Simulation summary

| Compound | Space group | Functional | Remark | Magnetic moment [μB/atom] | lab value |
|---|---|---|---|---|---|
| EuCdGeSe4 | Ama2 | revPBE | in its own antiferromagnetic order | 0.00 | - |
| Heusler Mn2VGa | Fm-3m | optB86b-vdW | - | 0.49 | net moment = 0.47 μB/atom (at 5 K, on a polycrystal) |